Calculated properties

Within PBEsol, BeSO4 (I-4) (-2.4% biaxial strain in the (001) plane) is found to have a mean atomic volume of 11.4 Å3/atom. Experiment gives unstrained BeSO4 (I-4) a volume of 11.59 Å³/atom (diffraction).

CaGaGeH (P3m1) was studied in PET-OMAD-S (machine-learned potential), where its mean atomic volume equals 16.9 Å3/atom. In experiments on it, the volume is 17.90 Å³/atom (diffraction).

CSi7 (R3m, #160) was studied in GFN1-xTB (tight binding), where its mean atomic volume equals 19.3 Å3/atom.

Within PW91, B1 PbS (-1.5% (111) biaxial strain) is found to have a mean atomic volume of 26.5 Å3/atom. In experiments on unstrained PbS (Fm-3m), the volume is 26.15 Å³/atom (diffraction).

rock-salt BaS was studied in PBE, where its mean atomic volume equals 33.5 Å3/atom. Experiment gives it a volume of 32.58 Å³/atom (diffraction).

nickeline (NiAs) (+1% (0001) biaxial strain) was studied in PBEsol, where its mean atomic volume equals 14.0 Å3/atom. Measurements on unstrained NiAs (P63/mmc) find a volume of 14.07 Å³/atom (diffraction).

Au2Bi (Fd-3m) (at 4 GPa) was studied in PET-OMAD-S (machine-learned potential), where its mean atomic volume equals 20.2 Å3/atom. In experiments on Au2Bi (Fd-3m) at ambient pressure, the volume is 20.87 Å³/atom (diffraction).

Within PBE, B2 MgAg (Pm-3m, #221) (+0.8% (110) biaxial strain) is found to have a mean atomic volume of 18.7 Å3/atom. In experiments on unstrained MgAg (Pm-3m), the volume is 18.16 Å³/atom (diffraction).

2H-Ag (pressure: 1.5 GPa) was studied in EAM (force field), where its mean atomic volume equals 16.9 Å3/atom. In experiments on Ag (P63/mmc) at ambient pressure, the volume is 17.81 Å³/atom (diffraction).

δ-TiH2 (Fm-3m, #225) (pressure: 1.5 GPa) was studied in SCAN, where its mean atomic volume equals 7.0 Å3/atom. Measurements on TiH2 (Fm-3m) at ambient pressure find a volume of 7.25 Å³/atom (diffraction).

ilmenite CdTiO3 was studied in PET-OMat-S (machine-learned potential), where its mean atomic volume equals 12.3 Å3/atom. Measurements on it find a volume of 11.85 Å³/atom (diffraction).

Within MEAM (force field), CoNiAl2 (P4/mmm, #123) is found to have a mean atomic volume of 11.8 Å3/atom.

Within PBEsol, WTaN2 (P3m1) is found to have a mean atomic volume of 12.2 Å3/atom.

wurtzite SiC was studied in PET-OMAD-S (machine-learned potential), where its mean atomic volume equals 10.4 Å3/atom. Measurements on it find a volume of 10.34 Å³/atom (diffraction).

Within PBEsol, WNbCSi (Pmm2) is found to have a mean atomic volume of 13.4 Å3/atom.

rock-salt RbF was studied in PBEsol, where its mean atomic volume equals 22.1 Å3/atom. In the lab, it shows a volume of 22.43 Å³/atom (diffraction).